First-principles data

[MACE-MPA-0+D3(BJ) (machine-learned potential)] AgO8Pt3Sc (space group No. 160): arithmetic mean of the Voigt and Reuss shear moduli = 30.37 GPa, Young's modulus E in the Hill approximation = 85.18 GPa, C11 = 237.6 GPa, C12 = 143.5 GPa, C13 = 101.3 GPa, C33 = 173.1 GPa
[DFT (LDA)] S3Se4TeW4 (space group No. 156) (remark: doubtful: it includes the strain energy of another functional's geometry): formation energy per atom = -0.7 eV/atom
[DFT-r2SCAN] Ga3P2Sb (space group P3m1), on the lattice of In3P2Sb: mean nearest-neighbor separation = 2.567 Å, avg. NN distance at the Ga site (4 neighbors) = 2.655 Å
[DFT-PBEsol] BiSb3Te6, 2D sheet, isotropic in-plane strain of +1.5%: electron effective mass m* = 0.09 m_e
[GW (G₀W₀@PBE)] ordered Ba0.5Sr0.5F2 (space group No. 123): calculated minimum vertical band gap = 9.796 eV
[PBE+D3(BJ)] ZnO (space group P4/nmm): mass per unit volume = 5.013 g/cc, mean nearest-neighbor separation = 2.009 Å, unit-cell edge length a = 3.974 Å, lattice constant c = 3.414 Å, avg. NN distance at the Zn site (4 neighbors) = 2.009 Å [measured: ZnO (P63mc): density = 5.606 g/cm³ (bulk)]
[DFT-PBEsol] ordered Sc0.5Al0.5N (space group No. 33), (100) biaxial strain, ε = -1.5% (remark: doubtful): lattice constant c = 4.717 Å
[PBE0@PBE] HfS5SeSn2, 2D sheet, isotropic in-plane strain of -1.2%: conduction band minimum below the vacuum level = 4.8 eV
[DFT-PBEsol] AlNO4 (space group No. 152): electron effective mass m* = 0.55 m_e
[DFT-r2SCAN] AsGaP2Sb2 (space group No. 156) (remark: doubtful: it relaxed to a cell whose proportions differ from the given one's by over 8%): formation energy per atom = 0.1 eV/atom
[DFT-PBE] Ba2MnReSb4 (space group No. 119), +1.5% uniaxial deformation along [110]: average strain perpendicular to the loading direction = -0.359 %
[DFT-r2SCAN] Mg3CdZn4O8 (space group Pm): calculated band gap = 1.9 eV
[DFT-PBE] Co2FeMn (space group No. 10), +3% uniaxial deformation along [100] (remark: doubtful): density of states within about 0.2 eV of the Fermi energy = 0.964 states/eV per atom
[DFT-PBEsol] ScGaInAlO6 (space group Cm), -0.8% uniaxial strain along [010]: electron effective mass m* = 0.33 m_e
[DFT-PBE] RhCo (space group P-6m2): volume per atom = 13 Å3/atom
[DFT-PBE] HfTi2N3 (space group Immm): unit-cell edge length a = 3.088 Å, b-axis lattice constant = 4.359 Å, lattice constant c = 9.259 Å, mass per unit volume = 8.427 g/cc, mean nearest-neighbor separation = 2.148 Å, minimum distance from Ti to its nearest neighbors = 2.132 Å
[HSE03] O10Ta3V (space group No. 6), (001) biaxial strain, ε = +1.2%: calculated band gap = 2.7 eV
[DFT (LDA)] GeS (space group R3m), +1.5% biaxial strain in the (0001) plane: volume per atom = 19 Å3/atom [measured: unstrained GeS (Pnma): volume = 20.54 Å³/atom (diffraction)]
[DFT-PBEsol] MnF2 (space group P42/mnm), on the lattice of CuF2: net spin moment = 1.7 μB per atom
[PBE+D3(BJ)] CaHgMg2O4 (space group No. 160), pressure: 15 GPa: electron effective mass m* = 0.43 m_e
[DFT-r2SCAN] Mn3O7Tl2 (space group No. 2): largest on-site spin moment = 2.940 μ_B
[DFT-PBEsol] AgAu (space group R-3m): density of states within about 0.2 eV of the Fermi energy = 0.270 states/eV per atom, mean Fermi speed = 13.40 10⁵ m/s
[DFT-PBEsol] FeIn2Ru (space group No. 123), pressure: 6 GPa: density of states within about 0.2 eV of the Fermi energy = 1.163 states/eV per atom, mean Fermi speed = 2.581 10⁵ m/s, spin polarization P close to the Fermi level = -71.50 %, largest on-site spin moment = 2.053 μ_B
[DFT (LDA)] titanium nitride (space group No. 194), using the ZrN cell parameters: density of states within about 0.2 eV of the Fermi energy = 0.478 states/eV per atom
[rev-vdW-DF2] Al3C3La (space group No. 194): density of states within about 0.4 eV of the Fermi energy = 0.169 states/eV per atom
[DFT-PBEsol] hexagonal tungsten trioxide (space group No. 191): relative energy vs. the Im-3 polymorph = -0.96 meV atom⁻¹
[PET-MAD-S 1.6+D3(BJ) (machine-learned potential)] scandium aluminate (space group No. 146), (0001) biaxial strain, ε = -1%: total energy per atom referenced to zero strain = 2.936 meV atom⁻¹, half-trace of the in-plane stress tensor (compression negative) = -4.795 GPa
[DFT-PBE] Co8RhRu (space group No. 156), +2% uniaxial deformation along [11-20]: calculated band gap = 0.0 eV
[WC] Hf3N4 (space group Fd-3m): volume per atom = 13 Å3/atom [measured: Hf3N4 (I-43d): volume = 10.75 Å³/atom (diffraction)]
[PBE0@PBE] Ge4SSe2Te (space group No. 6), -1% uniaxial deformation along [010]: calculated minimum vertical band gap = 1.829 eV
[DFT-PBE] ordered SnS1.5Te0.5 (space group No. 46), [100]–[001] shear strain: +3%: mean nearest-neighbor separation = 2.657 Å, minimum distance from S to its nearest neighbors = 2.589 Å, distance from S to its farthest first-shell neighbor = 2.686 Å
[DFT-PBE] VMo2N3 (space group P-6m2): formation energy per atom = -0.8 eV/atom